silicon phosphide (space group No. 190), carriers: electrons by HSE06 → smallest vertical energy difference, up to 5 eV, between the electron band and the next band near the conduction band edge in HSE06 0.00 eV, HSE06 limited electron DOS mass 1.44 m₀
spinel cadmium aluminate by r2SCAN → formation energy from the elements -2.71 eV per atom; vs measured: formation enthalpy -2.838 eV/atom (298 K, Kubaschewski's thermochemical tables)
PbYBiZrO6 (space group No. 13) by HSE06 → theoretical smallest direct gap 3.05 eV
NiCu3Be4 (space group No. 139), (100) face, no spin by r2SCAN → γ_surf 2.04 J m-2
GeSiB5 (space group No. 8) by G0W0 with the Wannier-Mott model (from r2SCAN) (remark: with the binding by the Wannier-Mott model) → lowest direct exciton energy (G0W0+BSE) 2.68 eV
Hg3V2O6 (space group No. 2) by r2SCAN → atomic volume 15.7 Å^3/atom
ZnInNS (space group No. 31) by HSE06 → largest principal electron effective mass (HSE06) 0.15 m₀, minimum same-k energy spacing from the lowest conduction band to the next near the conduction band minimum in HSE06 2.15 eV, smallest vertical energy difference, up to 5 eV, between the electron band and the next band near the conduction band edge in HSE06 2.15 eV
HfOs2 (space group P63/mmc) by r2SCAN → spin polarization P of the electric current (P < 0 for minority spin) 0.00 %, smallest principal value of the plasma frequency tensor 2.54 eV, max. eigenvalue of the ωp tensor 3.63 eV, ρλ product 16.1 10⁻¹⁶ Ω m², ρλ along the best axis 11.2 10⁻¹⁶ Ω m², resistivity–mean free path product along the least favorable axis 20.7 10⁻¹⁶ Ω m²
SrScHf4Pt4Cu2Sn5Sb (space group No. 156), (0001) face by r2SCAN → γ_surf 0.90 J m-2
FeNiB2 (space group No. 109) by r2SCAN → crystallographic density Dx 7.04 g/cm3, energy relative to competing phases 9 meV/atom, energy of cohesion 5.68 eV per atom, electronic DOS g(EF) 0.40 per eV per atom
perovskite HoGaO3 by HSE06 (remark: 4f levels left out) → theoretical smallest direct gap 5.75 eV
Ag2Ti4O9 (space group No. 165) by HSE06 → theoretical smallest direct gap 3.51 eV, theoretical band gap including spin-orbit coupling 3.38 eV, crystallographic density Dx 5.37 g/cm3, energy relative to competing phases 68 meV/atom
ScSi3Te6 (space group No. 146) by r2SCAN+D4 → theoretical bandgap energy 0.00 eV
K3BaHf2W2O12 (space group No. 115) by r2SCAN+rVV10 → atomic volume 13.1 Å^3/atom
Sn4AsP3 (space group No. 148), temperature: 600, bands: hse06, carriers: holes, doping: 19 by AMSET without the carriers' screening of phonons (r2SCAN's bands fitted to HSE06's, with spin-orbit coupling) → intrinsic hole–polar-phonon scattering rate at 600 K 34.3 per ps, AMSET thermopower at 600 K for 10¹⁹ cm⁻³ hole doping 472 μV/K
Bi8TiF6 (space group No. 1), wavelength: 193 by HSE06 with independent particles → α_HSE06(193 nm) 110.62 per μm, HSE06 high-frequency dielectric constant in the independent-particle approximation 10.84